Simulation summary

Within PW91, a two-dimensional (2D) nanosheet of 2H-WS₂ (1 monolayer) is found to have an ionization potential of 5.74 eV. Measurements on WS2 (R3m) find an ionisation energy of 5.74 eV (film, 1 layer).

Within rVV10, a (112̄0)-oriented CuPt-ordered AlInP₂ surface (space group R3m, rhombohedral) (4.0-Å-thick slab) is found to have an ionization potential of 5.82 eV.

a (112̄0)-oriented GaAgSbCl surface (space group R3m, rhombohedral) (4.4-Å-thick slab) was studied in HSE06+D3(BJ), where its ionization potential equals 5.97 eV.

a (100)-oriented Mg₃SSeTe surface (space group Imm2, orthorhombic) (4.3-Å-thick slab) was studied in PBE+D3(BJ) (remark: doubtful: the cells may differ in a second way, such as a distortion that only some of them made, so their differences needn't come from the stated change), where its ionization potential equals 5.44 eV.